Simulation summary

Ag$_2$HgSn (space group F$\bar{4}$3m, cubic); AM05; cell volume per atom 20.0 Å³/atom
C$_2$Mo$_3$N$_2$Nb (space group P3m1, trigonal), +3.6% biaxial strain parallel to (0001); PET-MAD-S 1.6 (machine-learned potential); cell volume per atom 11.0 Å³/atom
Ru2IrCuAl2 (space group P4/mmm); DFT (PBE); cell volume per atom 13.4 Å³/atom
CaCo$_3$Mn$_4$O$_{12}$ (space group Im$\bar{3}$, cubic); PBE+U; cell volume per atom 10.2 Å³/atom
KLiNb$_2$O$_6$ (space group R3m, rhombohedral), +1.6% biaxial strain parallel to (0001); DFT (PBE); cell volume per atom 17.6 Å³/atom
MnOsTi$_2$ (space group Fm$\bar{3}$m, cubic), at 6 GPa; SCAN; cell volume per atom 13.4 Å³/atom
B$_5$In$_3$N$_8$ (space group P3m1, trigonal); PBE+D3(BJ); cell volume per atom 11.4 Å³/atom
Al$_2$GaP$_3$ (space group Cm, monoclinic); DFT (PBEsol); cell volume per atom 20.4 Å³/atom
pyrochlore AgTaO3 (space group Fd-3m), +2.4% biaxial strain in the (110) plane; MACE-MPA-0 (machine-learned potential); cell volume per atom 15.1 Å³/atom [observed: unstrained AgTaO3 (R3c): volume 12.10 Å³/atom (diffraction)]
Pb$_2$Se$_2$SnTe (space group P3m1, trigonal), at 1.5 GPa; MACE-MPA-0 (machine-learned potential); cell volume per atom 30.0 Å³/atom
Ba$_2$O$_6$SnZr (space group P4/mmm, tetragonal), +3.6% biaxial strain parallel to (110); MACE-MPA-0+D3(BJ) (machine-learned potential); cell volume per atom 15.6 Å³/atom
AsCr$_2$ (space group P4/nmm, tetragonal), +1% biaxial strain parallel to (001); PET-OMat-S (machine-learned potential); cell volume per atom 13.6 Å³/atom [observed: unstrained AsCr2 (P4/nmm): volume 13.64 Å³/atom (diffraction)]
theta-Al$_2$O$_3$ (space group C2/m, monoclinic), -0.8% biaxial strain parallel to (001); DFT (PBEsol); cell volume per atom 9.3 Å³/atom [observed: unstrained Al2O3 (C2/m): volume 9.37 Å³/atom (diffraction)]
rock-salt CdS (space group Fm$\bar{3}$m, cubic); DFT (PBE); cell volume per atom 20.9 Å³/atom [observed: CdS (F-43m): volume 24.81 Å³/atom (diffraction)]
NiCu4 (space group C2/m), +1.5% biaxial strain in the (001) plane; WC; cell volume per atom 11.1 Å³/atom
AsI3 (space group R-3), -1.6% uniaxial strain along [1-100]; rev-vdW-DF2; cell volume per atom 36.5 Å³/atom [observed: unstrained AsI3 (R-3): volume 40.19 Å³/atom (diffraction)]